B1WC predicts that MgPb3Se3Te (Pmm2) has a calculated electronic band gap of 0.73 eV.
PBEsol gives MgCoPt2B (P4/mmm) a lowest zone-centre optic mode frequency (negative when imaginary) of 39.87 cm-1.
PBE0@PBE gives Cd2ZnS2Se (Imm2) a calculated electronic band gap of 2.78 eV.
r2SCAN gives ilmenite-type manganese metagermanate (R-3) (-0.5% isotropic strain within the (0001) plane) an atomic volume of 10.4 A^3/atom. Experimentally, unstrained MnGeO3 (Pbca) has a volume of 12.20 Å³/atom (diffraction).
HSE06 gives Li2BaSiO4 (I-42m) (-1% biaxial strain in the (100) plane) a strong-absorption onset (α = 10 μm⁻¹) of 7.650 eV, an optical reflectivity at a wavelength of 589 nm of 6.843 %, a n at 589 nm of 1.709, an optical constant k at λ = 589 nm of 0.000, a n at 193 nm of 1.945 and an optical constant k at λ = 193 nm of 0.000.
HSE06 gives ZrFe2In (P4/mmm) a density of electronic states g(E) within roughly 0.2 eV on either side of the Fermi level of 0.397 states/eV per atom, a spin polarisation of the electronic states near the Fermi level of 1.89 % and a max. atomic spin moment m_s of 2.487 μ_B.
rev-vdW-DF2 predicts that PbMgSe2 (Pmmn) ([010]–[100] shear strain: +1.5%) has an E_strain of 0.795 meV atom⁻¹ and a shear stress σ_s of 0.586 GPa.
HSE06+BSE predicts that C2H8FN4O4P (Cc) (uniaxial ε_[001] = -2.4%, ε_⊥ = 0) has a binding energy of the first direct exciton of 2.950 eV, a lowest dipole-allowed exciton energy of 4.830 eV and an index of refraction at 589 nm (excitons included) of 1.705.
r2SCAN predicts that Ag2HgGeS2Se2 (Fmm2) has a formation enthalpy of -0.26 eV atom⁻¹.
PET-OMat-S+D3(BJ) (machine-learned potential) predicts that sulfur dioxide (SO2) (Aea2) (uniaxial ε_[100] = +1.6%, ε_⊥ = 0) has an E_strain of 0.259 meV atom⁻¹ and a uniaxial stress (+ tensile, − compressive) of 0.288 GPa.
PBEsol predicts that Cr4IrCoSi2 (P-4m2) (remark: doubtful) has an elastic stiffness constant C13 of 190.9 GPa, an elastic stiffness constant C33 of 327.6 GPa, an elastic stiffness constant C44 of 74.07 GPa, a max. atomic spin moment m_s of 1.496 μ_B, a ν_H of 0.354 and a longitudinal wave velocity of the polycrystalline aggregate of 6.045 km s⁻¹.
r2SCAN predicts that bismuth disulfide (BiS2) (C2/c) has a calculated minimum vertical band gap of 0.866 eV.
PBEsol predicts that Fe2CuCo2NiGa2 (P-4m2) has a magnetic moment per atom of 0.91 μB per atom.
PET-OMat-S (machine-learned potential) gives CdAlSbSe (R3m) a formation enthalpy of -0.42 eV atom⁻¹.
PBEsol predicts that TaAlCo4Mo2 (P-4m2) has an atomic volume of 12.6 A^3/atom.
rigid-ion Morse (force field) gives Ba2ZrGeO6 (P4/mmm) an atomic volume of 13.3 A^3/atom.
sX-LDA predicts that antimony oxychloride (SbOCl) (P4/nmm) (same cell size and shape as GdOCl) has a calculated electronic band gap of 2.14 eV.
PBEsol+SOC gives KFeF6 (R-3) a max. atomic spin moment m_s of 2.298 μ_B and a max. abs. orbital moment on a single atom of 0.005 μ_B.
BEEF-vdW gives Sn2SBr2 (R-3m) a hole effective mass (harmonic mean over directions) of 0.586 m_0, a G_H of 8.22 GPa, an E_VRH of 21.43 GPa, an elastic stiffness constant C11 of 43.05 GPa and an elastic stiffness constant C12 of 13.85 GPa.
TM gives Au5Al3 (Cmmm) a calculated electronic band gap of 0.00 eV.
OFR2 gives Ti3Ru2Ir (I4/mmm) (I4/mmm order with 56% unlike pairs) a calculated electronic band gap of 0.00 eV.
SevenNet-0 (machine-learned potential) predicts that SrVS3 (Cmc21) (remark: without LO-TO splitting) has a top zone-centre optical mode of 369 cm-1.
vdW-DF-cx gives Ti4SnSiC2 (P-6m2) (uniaxial strain ε = +1% along [11-20]) a density of electronic states g(E) within roughly 0.2 eV on either side of the Fermi level of 0.409 states/eV per atom.
HSE06 gives potassium astatide (KAt) (F-43m) an atomic volume of 68.2 A^3/atom.
r²SCAN+rVV10 predicts that CrAsSe4 (C2/m) (ferromagnetic alignment) has a magnetic moment per atom of 0.37 μB per atom.
HSE06 predicts that Zr2TiPd2Ni2As4 (Pm) (+3% biaxial strain in the (001) plane, other dimensions held) has a calculated electronic band gap of 0.00 eV.
SCAN predicts that Cs2K2Mg4Sb3As (I4mm) has a hole effective mass (harmonic mean over directions) of 0.545 m_0.
r²SCAN+rVV10 gives Ta2HgBr6 (C2/m) (remark: doubtful: it includes the strain energy of another functional's geometry) a formation enthalpy of -0.96 eV atom⁻¹.
HSE06 predicts that Ca2Rh (I4/mmm) has a bulk modulus of 31 GPa.
PBEsol predicts that SrHfPb2O6 (F-43m) has a formation enthalpy of -2.12 eV atom⁻¹.
HSE06 gives SnGe9Si2 (P-4m2) (remark: doubtful: it includes the strain energy of another functional's geometry) a formation enthalpy of 0.04 eV atom⁻¹.
LDA predicts that hexagonal MnFeGe (remark: doubtful: it includes the strain energy of another functional's geometry) has a formation enthalpy of 0.07 eV atom⁻¹.